Calculated properties

According to MACE-MPA-0 (machine-learned potential), MnFe3Pt2Pd2 (space group Pmmm) (-2.4% uniaxial strain along [100]) has an atomic volume of 14.1 Å3/atom.
According to LDA, Ag₂SrSi₂ (space group I4/mmm, tetragonal) has an atomic volume of 19.0 Å3/atom. Measurements on it find a volume of 20.11 Å³/atom (diffraction).
At the PET-OMat-S (machine-learned potential) level, Hg₄PbS₅ (space group Imm2, orthorhombic) (+1% biaxial strain in the (100) plane) shows an atomic volume of 28.9 Å3/atom.
According to SevenNet-l3i5 (machine-learned potential), fresnoite-type TiSr₂Si₂O₈ has an atomic volume of 14.2 Å3/atom. In the lab, it shows a volume of 13.38 Å³/atom (293 K, diffraction).
At the PET-MAD-S 1.6+D3(BJ) (machine-learned potential) level, ordered InP₀.₂₅As₀.₅Sb₀.₂₅ (space group P3m1, trigonal) (P3m1 order with 30% unlike pairs) shows an atomic volume of 28.8 Å3/atom.
At the PET-MAD-S 1.6+D3(BJ) (machine-learned potential) level, Si₆GeC₅ (space group P31m, trigonal) (+1.5% uniaxial strain along [11-20]) shows an atomic volume of 11.7 Å3/atom.
At the SevenNet-0 (machine-learned potential) level, Si2SnGe (space group P31m) (-3% biaxial strain in the (0001) plane) shows an atomic volume of 23.7 Å3/atom.
At the r²SCAN level, WHfN (space group P31m, trigonal) (+1.6% biaxial strain in the (11-20) plane) shows an atomic volume of 13.7 Å3/atom.
At the GGA-PBEsol level, cinnabar-type mercury(II) telluride (remark: doubtful) shows an atomic volume of 30.0 Å3/atom. In the lab, HgTe (F-43m) shows a volume of 34.01 Å³/atom (diffraction).
At the RPBE level, BiSn₂ScO₆ (space group P4/mmm, tetragonal) shows an atomic volume of 15.3 Å3/atom.
At the rev-vdW-DF2 level, Sn₂ZrS₃Se₃ (space group P3m1, trigonal) shows an atomic volume of 24.5 Å3/atom.
At the SevenNet-0 (machine-learned potential) level, Al2Se3 (space group R3) (+0.75% biaxial strain in the (0001) plane) shows an atomic volume of 25.8 Å3/atom. In experiments on unstrained Al2Se3 (Cc), the volume is 24.63 Å³/atom (diffraction).
According to GGA-PBEsol, zinc-blende InAs (space group F-43m) has an atomic volume of 28.8 Å3/atom. Measurements on it find a volume of 27.79 Å³/atom (diffraction).
According to PET-OMat-S (machine-learned potential), MoAg (space group Cmmm) (+1.6% biaxial strain in the (001) plane) has an atomic volume of 16.6 Å3/atom.
According to LDA, MoTa₂N₃ (space group P-6m2, hexagonal) (at 4 GPa) has an atomic volume of 10.1 Å3/atom.
According to r2SCAN+D4, Li₄PH (space group I4₁/a, tetragonal) has an atomic volume of 14.2 Å3/atom.